DFT results

CaV2O5 (P21/m), Se substituting for O (next to 3 V), 1 in 20
functional: PBEsol
remark: doubtful: it relaxed to a cell whose proportions differ from the given one's by over 8%
theoretical largest spacing between adjacent energy levels near the Fermi level: 1.402 eV
theoretical gap between the highest occupied and lowest unoccupied levels: 0.221 eV

chalcopyrite AgInS2 (I-42d, no. 122), Se atom occupying an Ag lattice site (Se_{Ag}), substituted fraction x = 1/8
functional: HSE06
theoretical largest spacing between adjacent energy levels near the Fermi level: 1.055 eV
theoretical gap between the highest occupied and lowest unoccupied levels: 1.055 eV
total spin moment ms of the cell: 1 μB
maximum local spin moment: 0.444 μB
measured: undoped AgInS2 (I-42d): band gap 1.87 eV (300 K)